Relaxed structures from a DFT study of Sc on Cd's site in CdS (F-43m)

They can include metastable forms and reference structures, such as a clean host or a free molecule. Learned potentials proposed many of the starting structures, and made any amorphous part.

A periodic cell (Cd26S27Sc, charge +1), relaxed in r2SCAN:
54
Lattice="-8.8163 0 8.8163 0 8.8163 8.8163 -8.8163 8.8163 0" pbc="T T T"
Cd -2.956 2.963 0.029
Cd -5.852 5.862 0.022
Cd -5.878 2.945 2.94
Cd -2.941 5.885 2.943
Cd -5.868 8.809 2.948
Cd -2.958 0.036 2.962
Cd -0.027 2.967 2.956
Cd -8.789 5.856 2.964
S -4.407 4.404 4.41
S -7.348 7.352 4.411
S -10.276 10.281 4.415
Cd -5.853 0.035 5.85
Cd -2.936 2.947 5.878
Cd -8.795 2.959 5.866
Cd -11.748 5.89 5.883
Cd -5.874 5.883 5.873
Cd -0.025 5.864 5.854
Cd -8.815 8.819 5.892
Cd -2.953 8.808 5.866
Cd -5.887 11.754 5.885
S -7.353 4.415 7.349
S -10.284 7.344 7.347
S -7.345 10.281 7.348
S -4.411 7.352 7.351
S -13.216 10.28 7.352
S -10.277 13.221 7.355
Cd -5.862 2.964 8.783
Cd -8.817 5.897 8.817
Cd -2.962 5.863 8.793
Cd -11.74 8.82 8.816
Cd -5.891 8.82 8.817
Cd -8.815 11.743 8.816
Sc -8.812 17.59 8.822
S -16.22 10.246 10.227
S -10.282 4.415 10.283
S -7.347 7.345 10.287
S -13.22 7.353 10.284
S -10.284 10.282 10.286
S -4.412 10.279 10.282
S -13.227 13.219 10.29
S -7.35 13.219 10.28
S -10.257 16.194 10.259
Cd -5.885 5.889 11.747
Cd -8.817 8.82 11.741
Cd -11.749 11.751 11.745
S -10.283 7.355 13.224
S -13.225 10.29 13.225
S -7.354 10.281 13.22
S -16.157 13.223 13.225
S -10.291 13.217 13.228
S -13.223 16.157 13.223
S -10.227 10.235 16.229
S -13.22 13.219 16.159
S -16.188 16.197 16.191

A periodic cell (Cd63S64Sc, charge +1), relaxed in r2SCAN:
128
Lattice="-11.755 0 11.755 0 11.755 11.755 -11.755 11.755 0" pbc="T T T"
Cd -2.956 2.96 0.026
Cd -8.792 8.797 0.018
Cd -5.888 2.948 2.944
Cd -8.812 5.873 2.943
Cd -2.96 0.026 2.961
Cd -0.024 2.962 2.955
Cd -11.734 8.793 2.965
Cd -8.801 11.743 2.954
S -4.405 4.406 4.406
S -7.35 7.351 4.406
S -10.293 10.294 4.407
S -13.218 13.22 4.41
Cd -5.877 -0.001 5.877
Cd -8.814 2.948 5.869
Cd -2.942 2.948 5.887
Cd -11.761 5.877 5.882
Cd -5.878 5.882 5.878
Cd -14.693 8.82 5.888
Cd -8.812 8.819 5.884
Cd -11.755 11.759 5.903
Cd -8.819 14.697 5.886
S -10.293 7.349 7.344
S -13.226 10.284 7.35
S -7.346 10.295 7.346
S -16.163 13.218 7.346
S -13.216 16.166 7.348
S -7.35 4.406 7.351
S -4.405 7.351 7.351
S -10.284 13.226 7.35
Cd -8.794 0.027 8.792
Cd -5.867 2.948 8.812
Cd -11.735 2.956 8.803
Cd -14.693 5.89 8.818
Cd -8.813 5.893 8.81
Cd -2.943 5.874 8.813
Cd -17.622 8.821 8.816
Cd -11.754 8.825 8.82
Cd -5.886 8.819 8.812
Cd -0.021 8.799 8.793
Cd -2.957 11.741 8.801
Cd -14.69 11.76 8.82
Cd -8.821 11.757 8.821
Cd -11.757 14.693 8.821
Cd -5.888 14.697 8.818
Cd -8.818 17.626 8.817
S -10.293 4.413 10.29
S -7.345 7.348 10.292
S -13.227 7.351 10.284
S -16.161 10.284 10.284
S -10.287 10.287 10.287
S -4.409 10.293 10.294
S -19.1 13.219 10.29
S -13.223 13.223 10.287
S -7.35 13.226 10.285
S -16.163 16.165 10.294
S -10.284 16.161 10.285
S -13.218 19.103 10.293
Cd -8.801 2.96 11.729
Cd -2.963 8.798 11.736
Cd -17.63 5.879 11.75
Cd -11.756 5.909 11.755
Cd -5.881 5.879 11.759
Cd -14.691 8.825 11.757
Cd -8.821 8.825 11.753
Cd -17.608 11.759 11.754
Cd -11.756 11.759 11.755
Cd -5.904 11.759 11.756
Cd -14.69 14.693 11.753
Cd -8.821 14.693 11.757
Cd -11.756 17.612 11.755
Sc -11.755 23.502 11.756
S -13.219 4.415 13.22
S -16.167 7.349 13.219
S -10.284 7.351 13.227
S -19.103 10.294 13.217
S -13.224 10.287 13.224
S -7.35 10.284 13.227
S -22.091 13.174 13.174
S -16.161 13.226 13.226
S -10.287 13.223 13.224
S -4.411 13.218 13.221
S -19.117 16.149 13.228
S -13.226 16.161 13.226
S -7.347 16.165 13.217
S -16.155 19.11 13.231
S -10.291 19.102 13.218
S -13.179 22.081 13.183
Cd -14.7 5.894 14.7
Cd -8.818 5.89 14.691
Cd -17.627 8.82 14.698
Cd -11.757 8.825 14.69
Cd -5.888 8.821 14.693
Cd -14.691 11.758 14.689
Cd -8.821 11.76 14.69
Cd -17.625 14.697 14.691
Cd -11.754 14.693 14.689
Cd -14.694 17.625 14.693
S -22.036 16.151 16.15
S -13.218 7.35 16.167
S -16.165 10.295 16.165
S -10.285 10.285 16.161
S -19.115 13.231 16.151
S -13.227 13.226 16.16
S -7.347 13.218 16.165
S -16.166 16.163 16.164
S -10.294 16.165 16.164
S -19.101 19.099 16.164
S -13.23 19.108 16.156
S -16.152 22.035 16.153
Cd -11.751 5.881 17.631
Cd -14.699 8.82 17.626
Cd -8.817 8.82 17.621
Cd -17.634 11.766 17.632
Cd -11.756 11.759 17.607
Cd -14.694 14.697 17.623
Cd -17.633 17.635 17.632
S -13.218 10.294 19.103
S -16.151 13.231 19.116
S -10.292 13.219 19.101
S -13.231 16.146 19.119
S -19.101 16.164 19.101
S -22.035 19.112 19.112
S -16.164 19.099 19.1
S -19.112 22.035 19.112
S -16.148 16.148 22.037
S -19.11 19.11 22.035
S -13.176 13.171 22.094
S -22.083 22.084 22.085

A periodic cell (Cd26S27Sc, charge +1), relaxed in HSE06:
54
Lattice="-8.8163 0 8.8163 0 8.8163 8.8163 -8.8163 8.8163 0" pbc="T T T"
Cd -2.956 2.963 0.029
Cd -5.852 5.862 0.022
Cd -5.878 2.945 2.94
Cd -2.941 5.885 2.943
Cd -5.868 8.809 2.948
Cd -2.958 0.036 2.962
Cd -0.027 2.967 2.956
Cd -8.789 5.856 2.964
S -4.407 4.404 4.41
S -7.348 7.352 4.411
S -10.276 10.281 4.415
Cd -5.853 0.035 5.85
Cd -2.936 2.947 5.878
Cd -8.795 2.959 5.866
Cd -11.748 5.89 5.883
Cd -5.874 5.883 5.873
Cd -0.025 5.864 5.854
Cd -8.815 8.819 5.892
Cd -2.953 8.808 5.866
Cd -5.887 11.754 5.885
S -7.353 4.415 7.349
S -10.284 7.344 7.347
S -7.345 10.281 7.348
S -4.411 7.352 7.351
S -13.216 10.28 7.352
S -10.277 13.221 7.355
Cd -5.862 2.964 8.783
Cd -8.817 5.897 8.817
Cd -2.962 5.863 8.793
Cd -11.74 8.82 8.816
Cd -5.891 8.82 8.817
Cd -8.815 11.743 8.816
Sc -8.812 17.59 8.822
S -16.22 10.246 10.227
S -10.282 4.415 10.283
S -7.347 7.345 10.287
S -13.22 7.353 10.284
S -10.284 10.282 10.286
S -4.412 10.279 10.282
S -13.227 13.219 10.29
S -7.35 13.219 10.28
S -10.257 16.194 10.259
Cd -5.885 5.889 11.747
Cd -8.817 8.82 11.741
Cd -11.749 11.751 11.745
S -10.283 7.355 13.224
S -13.225 10.29 13.225
S -7.354 10.281 13.22
S -16.157 13.223 13.225
S -10.291 13.217 13.228
S -13.223 16.157 13.223
S -10.227 10.235 16.229
S -13.22 13.219 16.159
S -16.188 16.197 16.191

A periodic cell (Cd26S27Sc, net moment 1 μB), relaxed in HSE06:
54
Lattice="-8.8163 0 8.8163 0 8.8163 8.8163 -8.8163 8.8163 0" pbc="T T T"
Cd -2.95 2.957 0.026
Cd -5.851 5.861 0.019
Cd -5.877 2.948 2.941
Cd -2.944 5.888 2.943
Cd -2.954 0.032 2.956
Cd -0.024 2.959 2.95
Cd -8.795 5.856 2.965
Cd -5.862 8.81 2.954
S -4.406 4.406 4.41
S -7.349 7.351 4.404
S -10.279 10.281 4.411
Cd -5.859 0.032 5.858
Cd -2.938 2.949 5.877
Cd -8.796 2.954 5.869
Cd -11.748 5.887 5.883
Cd -5.874 5.886 5.872
Cd -0.021 5.864 5.855
Cd -8.814 8.82 5.887
Cd -2.956 8.809 5.863
Cd -5.884 11.754 5.883
S -7.349 4.411 7.347
S -10.285 7.346 7.346
S -7.347 10.283 7.349
S -4.405 7.349 7.351
S -13.221 10.28 7.35
S -10.28 13.225 7.353
Cd -5.866 2.958 8.788
Cd -8.816 5.894 8.816
Cd -2.962 5.862 8.796
Cd -11.745 8.821 8.817
Cd -5.887 8.821 8.815
Cd -8.816 11.75 8.816
Sc -8.813 17.618 8.82
S -16.221 10.23 10.226
S -10.238 16.206 10.241
S -10.284 4.412 10.286
S -7.346 7.346 10.287
S -13.227 7.352 10.284
S -10.284 10.283 10.285
S -4.409 10.28 10.285
S -13.229 13.216 10.287
S -7.349 13.224 10.282
Cd -5.883 5.887 11.748
Cd -8.818 8.822 11.745
Cd -11.751 11.753 11.748
S -10.283 7.352 13.229
S -13.224 10.292 13.226
S -7.351 10.28 13.224
S -16.16 13.218 13.221
S -10.289 13.213 13.231
S -13.222 16.162 13.224
S -10.225 10.225 16.228
S -13.217 13.215 16.161
S -16.207 16.209 16.211

A periodic cell (Cd26S27Sc, charge +1), relaxed in DD-RSH-CAM with forces of up to 0.11 eV/Å left:
54
Lattice="-8.8163 0 8.8163 0 8.8163 8.8163 -8.8163 8.8163 0" pbc="T T T"
Cd -2.95 2.958 0.027
Cd -5.853 5.862 0.018
Cd -5.878 2.948 2.94
Cd -0.025 2.96 2.95
Cd -2.945 5.888 2.944
Cd -2.955 0.031 2.957
Cd -8.796 5.857 2.964
Cd -5.863 8.809 2.952
S -4.406 4.406 4.409
S -7.349 7.35 4.403
S -10.279 10.282 4.41
Cd -5.857 0.031 5.857
Cd -2.938 2.949 5.878
Cd -8.795 2.955 5.869
Cd -11.748 5.888 5.882
Cd -5.873 5.886 5.871
Cd -0.02 5.864 5.856
Cd -8.815 8.82 5.887
Cd -2.955 8.807 5.864
Cd -5.885 11.755 5.884
S -7.348 4.411 7.347
S -10.285 7.345 7.346
S -7.346 10.283 7.349
S -4.405 7.349 7.351
S -13.222 10.281 7.351
S -10.279 13.227 7.353
Cd -5.866 2.959 8.788
Cd -8.816 5.894 8.816
Cd -2.961 5.862 8.797
Cd -11.745 8.821 8.816
Cd -5.887 8.821 8.817
Cd -8.816 11.75 8.816
Sc -8.813 17.612 8.82
S -16.222 10.228 10.225
S -10.237 16.206 10.241
S -10.285 4.413 10.286
S -7.346 7.345 10.287
S -13.228 7.352 10.283
S -10.284 10.283 10.285
S -4.408 10.281 10.284
S -13.229 13.216 10.287
S -7.349 13.226 10.281
Cd -5.883 5.888 11.748
Cd -8.817 8.822 11.745
Cd -11.75 11.754 11.746
S -10.283 7.351 13.229
S -13.223 10.289 13.226
S -7.351 10.282 13.225
S -16.161 13.218 13.221
S -10.288 13.214 13.231
S -13.222 16.16 13.224
S -10.224 10.222 16.229
S -13.217 13.215 16.162
S -16.207 16.209 16.211

A periodic cell (Cd26S27Sc, net moment 1 μB), relaxed in DD-RSH-CAM with forces of up to 0.16 eV/Å left:
54
Lattice="-8.8163 0 8.8163 0 8.8163 8.8163 -8.8163 8.8163 0" pbc="T T T"
Cd -2.948 2.955 0.025
Cd -5.853 5.862 0.018
Cd -5.878 2.947 2.94
Cd -0.022 2.957 2.948
Cd -2.944 5.888 2.943
Cd -2.952 0.03 2.954
Cd -8.796 5.857 2.964
Cd -5.863 8.811 2.953
S -4.406 4.406 4.409
S -7.349 7.351 4.403
S -10.279 10.281 4.41
Cd -5.861 0.03 5.86
Cd -2.937 2.948 5.878
Cd -8.797 2.952 5.87
Cd -11.748 5.887 5.882
Cd -5.874 5.886 5.872
Cd -0.019 5.865 5.856
Cd -8.814 8.82 5.887
Cd -2.955 8.81 5.864
Cd -5.883 11.754 5.883
S -7.349 4.41 7.347
S -10.286 7.346 7.346
S -7.346 10.284 7.349
S -4.404 7.35 7.351
S -13.222 10.28 7.351
S -10.279 13.227 7.353
Cd -5.868 2.956 8.79
Cd -8.817 5.893 8.816
Cd -2.961 5.863 8.798
Cd -11.745 8.821 8.817
Cd -5.887 8.821 8.816
Cd -8.816 11.75 8.816
Sc -8.814 17.621 8.82
S -16.225 10.224 10.221
S -10.229 16.212 10.233
S -10.284 4.412 10.286
S -7.346 7.346 10.287
S -13.228 7.353 10.283
S -10.284 10.284 10.285
S -4.408 10.28 10.284
S -13.229 13.216 10.286
S -7.349 13.226 10.281
Cd -5.883 5.887 11.748
Cd -8.818 8.821 11.746
Cd -11.751 11.753 11.748
S -10.283 7.352 13.23
S -13.224 10.291 13.226
S -7.351 10.281 13.225
S -16.161 13.218 13.221
S -10.288 13.213 13.231
S -13.222 16.162 13.224
S -10.221 10.219 16.233
S -13.216 13.215 16.162
S -16.214 16.215 16.219
